First-principles data

## TiGeSi in C2/c, (001) surface, 6.5 Å film
DFT-PBEsol results
mean distance to the nearest neighbour: 2.567 Å
distance between the film's outermost nuclei: 4.655 Å
shortest distance between two atoms: 2.480 Å

## sudovikovite (PtSe$_2$), neutral hydrogen interstitial, biaxial ε$_∥$ = +1.5% on (0001), 27 atoms/cell
DFT-PBE results
density of states within about 0.4 eV of the Fermi level: 0.269 states/eV per atom

## Pt4GeSi3 in Pm, Cu substituting for Si (site 3 of 3), 1 in 12
DFT-PBE results
density of states within about 0.4 eV of the Fermi level: 0.243 states/eV per atom

## LuInScAlO$_6$ in R3, rhombohedral
DFT-PBEsol results
bulk modulus: 176 GPa

## (110) rock salt ScN surface, 9.6 Å slab
DFT-PBE results
mean distance to the nearest neighbour: 2.120 Å
distance between the film's outermost nuclei: 7.746 Å
shortest distance between two atoms: 2.094 Å

## In$_2$GaP$_3$ in I$\bar{4}$m2, tetragonal
WC results
volume: 24.0 Å³/atom

## VMoCo$_2$Si$_2$ in P$\bar{4}$m2, tetragonal
DFT-PBE results
remark: doubtful
density of states within about 0.4 eV of the Fermi level: 0.731 states/eV per atom
spin polarisation near the Fermi level: 7.60 %

## half-Heusler YAuSn in F$\bar{4}$3m, cubic
hybrid DFT (HSE06) results
calculated band gap: 0.21 eV

## zircon-type LuVO$_4$
DFT-PBE results
formation energy: -2.99 eV/atom

## 1T-VTe$_2$ in P$\bar{3}$m1, trigonal
DFT (LDA) results
density of states within about 0.2 eV of the Fermi level: 0.707 states/eV per atom
mean Fermi velocity: 3.179 10⁵ m/s
spin polarisation near the Fermi level: 1.30 %
largest spin moment on one atom: 0.791 μB

## rock-salt ZnO in Fm-3m, (001) surface, 19.2 Å film
DFT-PBEsol results
mean distance to the nearest neighbour: 2.127 Å
distance between the film's outermost nuclei: 17.13 Å
shortest distance between two atoms: 2.105 Å

## lonsdaleite (C) in P6$_3$/mmc, hexagonal, neutral hydrogen interstitial, pure-element reservoirs, 72-atom supercell
DFT-PBEsol results
formation energy: 5.17 eV

## In2BAs3 in P3m1, (11-20) surface, 8.0 Å film
DFT-PBEsol results
surface energy: 0.21 J/m2

## ordered Al$_{0.125}$In$_{0.125}$Ga$_{0.75}$N in P1, triclinic
DFT-PBEsol results
remark: doubtful: it relaxed to a cell whose proportions differ from the given one's by over 8%
volume: 11.7 Å³/atom

## PbGe in F-43m, (110) surface, 18.2 Å film
AM05 results
work function: 4.13 eV

## Sn2GeSeTe2 in P3m1, (11-20) surface, 4.3 Å film
DFT (r2SCAN) results
calculated smallest direct gap: 1.372 eV

## brucite (MgH$_2$O$_2$), two-dimensional (2D) nanosheet, 1L
DFT (LDA) results
ionization energy: 4.64 eV

## rock salt ZrN
DFT-PBE results
volume: 12.1 Å³/atom
measured: volume 11.99 Å³/atom (diffraction)

## ordered ZrSi$_{0.5}$Ge$_{0.5}$ in Pmn2$_1$, orthorhombic
r2SCAN+D3(BJ) results
density of states within about 0.2 eV of the Fermi level: 0.225 states/eV per atom

## ordered Sc$_{0.2}$In$_{0.4}$Al$_{0.4}$N in R3m, rhombohedral
SevenNet-0+D3(BJ) (machine-learned potential) results
shear modulus (Hill average): 59.83 GPa
Young's modulus (Hill average): 159.8 GPa
elastic constant C11: 257.0 GPa
elastic constant C12: 112.8 GPa
elastic constant C13: 101.2 GPa
elastic constant C33: 319.6 GPa

## BaCuP in P6$_3$/mmc, hexagonal
DFT-PBE results
volume: 23.6 Å³/atom

## (100) TiSiO$_4$ surface in Cmmm, orthorhombic, 12.6 Å slab
DFT-PBE results
surface energy: 0.53 J/m2

## 4H-Ge
PBE0 results
calculated widest gap near the Fermi level: 1.234 eV
calculated gap between filled and empty levels: 1.234 eV

## GaAl$_2$N$_3$ in Cm, monoclinic, neutral gallium vacancy defect (site 2 of 2), pure-element reservoirs, 36-atom supercell
MACE-MPA-0+D3(BJ) (machine-learned potential) results
formation energy: 6.81 eV